Simulation summary

DFT-r2SCAN run on FePt2Ni (space group Pmmm, #47) finished: density of states within about 0.4 eV of the Fermi level = 0.768 states/eV per atom, spin polarisation near the Fermi level = -54.65 %, largest spin moment on one atom = 3.283 μB
PET-OMat-S+D3(BJ) (machine-learned potential) run on ZrAsBr, 2D sheet, two layers, turned 180°, As over Br finished: binding energy of the two layers = 0.273 J/m²
DFT (LDA) run on WSTe, 2D sheet (remark: doubtful) finished: electron affinity = 3.26 eV
DFT-PBE run on AgCu2In (space group P4/mmm, #123) finished: volume = 15.9 Å³/atom
DFT-PBE run on Li2SrTaNbO7 (space group P4/mmm, #123), 2 + 2 superlattice finished: hole mass (harmonic mean over directions) = 1.812 m_e
PBE+D3(BJ) run on MoSTe, 2D sheet, two layers, parallel, Te over S (remark: doubtful) finished: work function = 5.87 eV
HSE06@PBE run on Al2TeSe, sheet, two layers, parallel, Se over Te finished: calculated smallest direct gap = 2.467 eV
MACE-MPA-0 (machine-learned potential) run on wurtzite ZnTe finished: volume = 29.9 Å³/atom; vs experiment: volume 27.59 Å³/atom (diffraction)
MACE-MPA-0 (machine-learned potential) run on ordered Cd0.25Hg0.25Zn0.5Te (space group P3m1, #156), 1 + 1 superlattice finished: energy of formation = -0.40 eV/atom
DFT-PBEsol run on FeMnB2 (space group Pmc2_1, #26) finished: volume = 8.0 Å³/atom
RPBE run on WSeTe, 2D sheet, two layers, parallel, Se over a hollow (remark: doubtful) finished: ionization energy = 3.78 eV
rev-vdW-DF2 run on MoTe2, 2D sheet, two layers, parallel, Te over Te finished: lattice constant a = 3.539 Å, mean distance to the nearest neighbour = 2.731 Å, height between the outermost atoms = 11.45 Å, spacing of the two layers' centres = 7.823 Å
MACE-MPA-0 (machine-learned potential) run on Pd2Fe2CoPtNi2 (space group Pmmm, #47), 2 + 2 superlattice finished: volume = 13.1 Å³/atom
DFT-PBEsol run on MnPtTeSe (space group Pma2, #28), 2 + 2 superlattice finished: density of states within about 0.4 eV of the Fermi level = 0.680 states/eV per atom, spin polarisation near the Fermi level = -14.33 %, largest spin moment on one atom = 3.277 μB
DFT (LDA) run on BiSbSeTe2, 2D sheet, two layers, turned 180°, Te over Te (remark: doubtful) finished: electron affinity = 5.25 eV
DFT-PBE run on Co3SiGe (space group P-6m2), 1 + 1 superlattice (remark: doubtful: it includes the strain energy of another functional's geometry) finished: energy of formation = -0.15 eV/atom
MACE-MPA-0 (machine-learned potential) run on ordered BaSn0.5Ge0.5O3 (space group P4/mmm, #123), 1 + 1 superlattice finished: volume = 13.6 Å³/atom
DFT-PBE run on ordered MgTe0.5Se0.5 (space group P4/mmm, #123), 1 + 1 superlattice finished: density = 4.436 g/cm³, mean distance to the nearest neighbour = 2.872 Å, lattice constant a = 4.078 Å, lattice constant c = 5.745 Å, mean distance from Se to its 6 nearest neighbours = 2.880 Å, mean distance from Te to its 6 nearest neighbours = 2.880 Å
rev-vdW-DF2 run on ordered GeSe0.5S0.5 (space group Pmc2_1, #26) finished: volume = 22.3 Å³/atom
DFT (LDA) run on SrMgF4 (space group P4/mmm, #123) finished: mean electron mass = 0.51 m_e
HSE06@PBE run on PbSe, 2D sheet, two layers, parallel, Pb over a hollow finished: calculated band gap = 0.56 eV
DFT-PBEsol run on Mo4NiPtAg2 (space group Pmm2, #25), 1 + 1 superlattice (remark: doubtful: it includes the strain energy of another functional's geometry) finished: energy of formation = 0.22 eV/atom
DFT (LDA) run on CoCuAl2 (space group P2_1, #4) finished: calculated band gap = 0.00 eV
DFT-PBEsol run on AgCuNiSn (space group Pm), 2 + 2 superlattice finished: density = 9.775 g/cm³, mean distance to the nearest neighbour = 2.650 Å, lattice constant a = 4.972 Å, lattice constant b = 4.360 Å, lattice constant c = 5.468 Å, β of the conventional cell = 90.91 °